## rhombohedral tricalcium silicate (R3m, no. 160), Cl incorporated on the O sublattice (Cl<sub>O</sub>) (site 6 of 9), 1 in 15
LDA results
computed widest gap near the Fermi level: 2.206 eV
computed gap between filled and empty levels: 0.000 eV

## Cd<sub>3</sub>S<sub>2</sub>Se (Imm2, no. 44)
revTPSS results
computed widest gap near the Fermi level: 0.998 eV
computed gap between filled and empty levels: 0.998 eV

## Al<sub>2</sub>GaP<sub>3</sub> (C222, no. 21), neutral Al vacancy (V<sub>Al</sub>) (site 3 of 3), 24-atom cell
SCAN results
computed widest gap near the Fermi level: 1.558 eV
computed gap between filled and empty levels: 0.000 eV

## InSbSe<sub>3</sub>, neutral Sb-on-Se antisite defect (Sb<sub>Se</sub>) (next to 3 In and 3 Sb) in a sheet, 35-atom cell
r2SCAN results
computed widest gap near the Fermi level: 1.082 eV
computed gap between filled and empty levels: 0.000 eV

## ordered Sn<sub>0.75</sub>Si<sub>0.25</sub>O<sub>2</sub> (Cmmm, no. 65), neutral Sn vacancy (V<sub>Sn</sub>) (site 1 of 2), 24-atom cell
HSE03 results
computed widest gap near the Fermi level: 1.079 eV
computed gap between filled and empty levels: 0.190 eV
net spin moment of the cell: 3.998 μB
largest spin moment on one atom: 0.701 μB

## ordered K<sub>0.2</sub>Na<sub>0.8</sub>Cl (C2/m, no. 12)
HSE06@PBE results
computed widest gap near the Fermi level: 6.391 eV
computed gap between filled and empty levels: 6.391 eV

## ordered Si<sub>0.875</sub>Ge<sub>0.125</sub> (P-43m, no. 215), neutral Ge-on-Si antisite defect (Ge<sub>Si</sub>) (next to 1 Ge and 3 Si), 32-atom cell
r2SCAN results
computed widest gap near the Fermi level: 0.597 eV
computed gap between filled and empty levels: 0.597 eV

## MgZnO2 (R-3m)
mBJ results
computed widest gap near the Fermi level: 4.329 eV
computed gap between filled and empty levels: 4.329 eV
lab value: MgZnO2 (alloy, P63mc): band gap 4.5 eV (film)

## Al<sub>5</sub>N<sub>6</sub>Sc (R3, no. 146)
HSE06 results
computed widest gap near the Fermi level: 5.268 eV
computed gap between filled and empty levels: 5.268 eV

## ordered Mg<sub>0.25</sub>Zn<sub>0.75</sub>O (Amm2, no. 38), neutral Mg vacancy (V<sub>Mg</sub>), 32-atom cell
LDA results
computed widest gap near the Fermi level: 1.352 eV
computed gap between filled and empty levels: 0.000 eV
lab value: Mg0.25Zn0.75O (alloy, P63mc): band gap 3.83 eV (film, optical absorption)

## Al<sub>2</sub>As<sub>2</sub>InP (P3m1, no. 156)
r²SCAN+D3(BJ) results
computed widest gap near the Fermi level: 1.822 eV
computed gap between filled and empty levels: 1.822 eV

## ordered Ge<sub>0.5</sub>Si<sub>2.5</sub>N<sub>4</sub> (Pm, no. 6), neutral N interstitial (N<sub>i</sub>), 42-atom cell
HSE06@PBE results
remark: doubtful
computed widest gap near the Fermi level: 2.441 eV